Within r2SCAN, orthorhombic gallium sesquiselenide (Imm2, no. 44) is found to have an arithmetic mean of the Voigt and Reuss shear moduli of 21.73 GPa, a Young's modulus E in the Hill approximation of 53.59 GPa, a Voigt-Reuss-Hill Poisson ratio ν_VRH of 0.233, a longitudinal wave velocity of the polycrystalline aggregate of 3.554 km s⁻¹ and a shear sound speed (polycrystalline) of 2.096 km s⁻¹. Measurements on Ga2Se3 (F-43m) find a Young's modulus of 60.5 GPa (Berkovich nanoindentation).
ZnPb5S5Te (Cm, no. 8) was studied in MS1 (remark: doubtful: it includes the strain energy of another functional's geometry), where its ΔHf equals -0.45 eV/atom.
Within PBEsol, TaWMo4 (P-3m1) is found to have an average DOS within approximately ±0.2 eV of the Fermi level of 0.466 states/eV per atom, an arithmetic mean of the Voigt and Reuss shear moduli of 125.2 GPa, a Young's modulus E in the Hill approximation of 326.4 GPa, an elastic stiffness coefficient c11 of 436.1 GPa, an elastic stiffness coefficient c12 of 184.7 GPa and an elastic stiffness coefficient c13 of 206.7 GPa.
BiSeO (I4/mmm) (-1% uniaxial strain along [001]) was studied in r2SCAN, where its E_strain equals 0.761 meV/atom and its uniaxial tensile stress (negative in compression) equals -1.049 GPa.
Within r2SCAN, TiRu3RhAl3 (Amm2) is found to have a ρ_calc of 8.210 g/cc, an average nearest-neighbor distance of 2.583 Å, a lattice parameter a of 4.264 Å, a b of 8.449 Å, a lattice constant c of 6.006 Å and an avg. NN distance at the Ti site (14 neighbors) of 2.773 Å.
CuMgKS2 (P2/c, no. 13) (at a pressure of 1.5 GPa) was studied in HSE06 (remark: without LO-TO splitting), where its highest Γ-point phonon frequency equals 417 cm⁻¹.
Within SevenNet-0 (machine-learned potential), Ni4RhTa (F-43m, no. 216) is found to have a lowest zone-centre optic mode frequency (negative when imaginary) of -27.89 cm⁻¹.
TaW2Nb (C2/m) (on the lattice of TaW2Mo) was studied in PBEsol, where its average DOS within approximately ±0.2 eV of the Fermi level equals 0.673 states/eV per atom, its Fermi-surface average of vF equals 6.785 10⁵ m/s, its unscreened plasma energy averaged over polarisation directions equals 8.217 eV and its directionally averaged resistivity–mean free path product equals 6.569 10⁻¹⁶ Ω m².
TiAg3F7 (R3m, no. 160) was studied in PET-MAD-S 1.6 (machine-learned potential), where its arithmetic mean of the Voigt and Reuss shear moduli equals 18.24 GPa, its Young's modulus E in the Hill approximation equals 50.10 GPa, its elastic stiffness coefficient c11 equals 88.39 GPa, its elastic stiffness coefficient c12 equals 47.97 GPa, its elastic stiffness coefficient c13 equals 55.24 GPa and its elastic stiffness coefficient c33 equals 104.3 GPa.
Within PET-MAD-S 1.6 (machine-learned potential), Ru3TaSi2 (P4/mmm, no. 123) is found to have a volume per atom of 13.4 Å^3/atom.
Zn2CuRu (Fm-3m, no. 225) was studied in HSE06, where its elastic stiffness coefficient c44 equals 101.0 GPa and its Voigt-Reuss-Hill Poisson ratio ν_VRH equals 0.324.
Within SevenNet-l3i5 (machine-learned potential), VPd3 (Pm-3m) is found to have an arithmetic mean of the Voigt and Reuss shear moduli of 66.14 GPa, a Young's modulus E in the Hill approximation of 176.6 GPa, an elastic stiffness coefficient c11 of 234.0 GPa, an elastic stiffness coefficient c12 of 150.7 GPa, an elastic stiffness coefficient c44 of 90.19 GPa and a Voigt-Reuss-Hill Poisson ratio ν_VRH of 0.335. In experiments on VPd3 (I4/mmm), the shear modulus is 75.5 GPa (ultrasonic sound velocities at 10 MHz).
Sc3MgO (Pm-3m, no. 221) was studied in LDA, where its ΔHf equals -1.44 eV/atom.
Within PET-OMAD-S (machine-learned potential), Ga2Sc (Cmcm, no. 63) is found to have a lowest zone-centre optic mode frequency (negative when imaginary) of 62.63 cm⁻¹.
PdTi (P4/mmm, no. 123) was studied in mBEEF, where its average DOS within approximately ±0.4 eV of the Fermi level equals 1.170 states/eV per atom.
Hg2Cd2MgSe5 (R3m, no. 160) was studied in PET-OMat-S (machine-learned potential), where its ΔHf equals -0.57 eV/atom.